Computed values

- 2H-Si0.5Ge0.5, under +2.4% shear between [11-20] and [0001]: LDA (remark: without LO-TO splitting) highest optical phonon frequency at Γ 415 cm^-1; vs observed: Si0.5Ge0.5 (diamond-type random alloy, Fd-3m): highest zone-centre phonon = 490 cm⁻¹ (film, 300 K, Raman scattering)